DFT results

GW (G₀W₀@PBE) run on rock-salt SrO (Fm-3m), at 2 GPa finished: calculated band-gap energy = 4.93 eV; vs measured: SrO (Fm-3m) at ambient pressure: band gap 5.7 eV
DFT (LDA) run on 2H-WS2 (P63/mmc) finished: mean atomic volume = 17.1 Å^3/atom; vs measured: volume 17.68 Å³/atom (diffraction)